DFT results

HISS predicts that SnHg5Se5Te [P3m1] has a calculated band gap of 0.0 eV.
B1WC predicts that hexagonal GeSb4Te7 [No. 164] (uniaxially strained by +1.5% along [11-20]) (remark: doubtful) has a calculated band gap of 0.7 eV. When GeSb4Te7 (amorphous) is measured, the optical gap is 0.5 eV (film, optical transmission).
PBEsol gives Li3PO4 [No. 164] a calculated band gap of 5.6 eV. When Li3PO4 (Pnma) is measured, the optical gap is 8.37 eV (single crystal, 78 K, optical absorption edge at K = 100 cm-1).
HSE06 predicts that BeTi [Pm-3m] has a calculated band gap of 0.0 eV.
HSE06 predicts that Pt3Cu2 [No. 166] (P = 8 GPa) has a calculated band gap of 0.0 eV.
HSE06 predicts that alpha-LiAlO2 [No. 166] has a calculated band gap of 8.5 eV.
GW (G₀W₀@HSE06) predicts that Sb2SnSe5 [No. 1] (-2.4% (001) biaxial strain) has a calculated band gap of 2.4 eV.
HSE06 predicts that Cd7S2Se2Te3 [R3m] has a calculated band gap of 0.9 eV.
SOGGA predicts that In2BiSbTe4 [No. 10] has a calculated band gap of 0.0 eV.
HISS gives Ga7P3As2Sb2 [R3m] (+2.4% shear strain between [11-20] and [0001]) a calculated band gap of 0.7 eV.
LDA predicts that CH2N4 [No. 1] (P = 4 GPa) has a calculated band gap of 4.5 eV.
r²SCANh predicts that Ba3Ga2O6 [No. 139] has a calculated band gap of 2.2 eV.
HSE12 gives Fe3GaPb2 [No. 191] a calculated band gap of 0.0 eV.
HSE12s predicts that ordered Sc0.5Ga0.25Al0.25N [No. 156] has a calculated band gap of 4.1 eV.
HSE06 gives TaRhNi4 [F-43m] (+1.5% biaxial strain in the (001) plane, other dimensions held) a calculated band gap of 0.0 eV.
DSH gives CuPt-ordered InAlP2 [R3m] (-2% biaxial strain in the (0001) plane) a calculated band gap of 1.9 eV. When Al0.5In0.5P (alloy, F-43m) is measured, the smallest direct gap is 2.69 eV (film, 5 K).